DFT results

HSE06 gives Na$_2$WOCl$_5$ [I4mm] a calculated energy band gap of 0.00 eV.

r2SCAN+D3(BJ)+SOC predicts that InGa$_2$Al$_3$Sb$_6$ [P3m1] (external pressure of 4 GPa) has a calculated energy band gap of 0.43 eV.

optB88-vdW gives GeSb$_2$Te$_4$ [R3m] (+3% strain applied along the [11$\bar{2}$0] axis) a calculated energy band gap of 0.22 eV.

HSE06 gives KNaLiSb [R3m] a calculated energy band gap of 0.75 eV.

RS-DDH predicts that Li3SbSe3S [Cm] has a calculated energy band gap of 3.06 eV.

PBEsol predicts that Na2SrSbH [P4/mmm] (on the lattice of Na2CaSbH) (remark: doubtful: the gap is so narrow that the bands may be crossed or inverted) has a calculated energy band gap of 0.06 eV.

As measured, unstrained Ni3Sn (P63/mmc) has a band gap of 0 eV (metallic, no gap). HSE06 predicts that Ni3Sn [P63/mmc] (+2.4% uniaxial strain along [1-100]) has a calculated energy band gap of 0.00 eV.

HSE06 predicts that Hf2ZrN2 [R3m] has a calculated energy band gap of 0.00 eV.

TASK gives ScAuIn [F$\bar{4}$3m] a calculated energy band gap of 0.00 eV.

PBEsol predicts that In$_3$GaAl$_2$As$_6$ [Pmm2] has a calculated energy band gap of 0.36 eV.

r²SCAN predicts that LiYSe2 [I41/amd] (on the lattice of LiYS2) has a calculated energy band gap of 1.68 eV.

HSE06 predicts that TaRhCo [P6$_3$/mmc] (+3% biaxial strain in (0001), no Poisson relaxation) has a calculated energy band gap of 0.00 eV.